Calculated properties

Li2B4O7 (I41cd) by r2SCANh → clamped-ion dielectric permittivity ε(∞) 2.47
CdCl2-type cobaltous chloride (No. 166) by PBEsol+U (remark: on the crystal relaxed again in that) → clamped-ion dielectric permittivity ε(∞) 3.58
antimonselite (diantimony triselenide), geometry from r2SCAN plus rVV10 nonlocal correlation by r2SCAN+rVV10 with independent particles and r2SCAN+rVV10's gap → clamped-ion dielectric permittivity ε(∞) 16.6; vs observed: electronic permittivity = 14.5 (Sb2S3 type, single crystal, in the basal plane, 90 K, infrared reflectivity)
ZnMoO4 (P-1) by r2SCAN0 → clamped-ion dielectric permittivity ε(∞) 3.20
monoclinic MgGa₂S₄ (magnesium gallium sulfide) (No. 15) by LDA → clamped-ion dielectric permittivity ε(∞) 6.07
B1 lead monotelluride by revPBE+D3 → clamped-ion dielectric permittivity ε(∞) 28.1; vs observed: electronic permittivity = 32.8 (NaCl type, 300 K)
spinel zinc gallium oxide (No. 227) by HSE06 → clamped-ion dielectric permittivity ε(∞) 3.65; vs observed: electronic permittivity = 3.78 (single crystal, infrared ellipsometry)
tetragonal scheelite bismuth vanadium tetraoxide, geometry optimized at the r²SCAN-D4 level by r²SCAN → clamped-ion dielectric permittivity ε(∞) 6.49
rock-salt lithium iodide by HSEsol → clamped-ion dielectric permittivity ε(∞) 3.99; vs observed: electronic permittivity = 3.8
monoclinic Li₂SO₄·H₂O (No. 4) by revPBE → clamped-ion dielectric permittivity ε(∞) 2.15
perovskite potassium metatantalate, with r2SCAN cell and atomic positions by PBEsol (remark: on the structure from r²SCAN) → clamped-ion dielectric permittivity ε(∞) 5.47; vs observed: electronic permittivity = 4.3 (single crystal, infrared reflectivity)
inverse spinel cupric ferrite (No. 74), DFT+U geometry obtained with the r2SCAN functional by PBEsol+U (remark: on the structure from r²SCAN+U) → clamped-ion dielectric permittivity ε(∞) 7.51
hexagonal Cs₂W₃O₁₂Te (No. 173) by PBE0 → clamped-ion dielectric permittivity ε(∞) 3.74
scheelite-type lead tungsten oxide (No. 88) by r²SCAN → clamped-ion dielectric permittivity ε(∞) 4.55; vs observed: electronic permittivity = 4.3 (single crystal, in the basal plane, 293 K, infrared reflectivity oscillator fit)
rock-salt RbF (Fm-3m) by BLYP → clamped-ion dielectric permittivity ε(∞) 2.02; vs observed: electronic permittivity = 1.96
thenardite (disodium sulfate) (No. 70) by r2SCANh → clamped-ion dielectric permittivity ε(∞) 2.15
CoBr2 (P-3m1) by HSE06 → clamped-ion dielectric permittivity ε(∞) 3.46
tetragonal barium lanthanum zinc oxide BaLa₂ZnO₅ (No. 140) by HSE06+D3 → clamped-ion dielectric permittivity ε(∞) 4.20
zircon (ZrSiO₄), with r2SCAN cell and atomic positions by PBEsol (remark: on the structure from r²SCAN) → clamped-ion dielectric permittivity ε(∞) 4.20; vs observed: electronic permittivity = 3.84 (zircon, above 10^12 Hz)
cadmium thiochromite thiospinel by RPBE → clamped-ion dielectric permittivity ε(∞) 9.76; vs observed: electronic permittivity = 7.84 (spinel, 300 K)
β-silver orthomolybdate by PBEsol → clamped-ion dielectric permittivity ε(∞) 5.66
triclinic K₂Mo₂O₇ (dipotassium dimolybdate) (No. 2) by B3LYP → clamped-ion dielectric permittivity ε(∞) 2.89
inverse spinel magnesium ferrite (No. 74), DFT+U geometry obtained with the r2SCAN functional by HSE06 (remark: on the structure from r²SCAN+U) → clamped-ion dielectric permittivity ε(∞) 4.67
barite (barium sulphate) by HSE06 → clamped-ion dielectric permittivity ε(∞) 2.62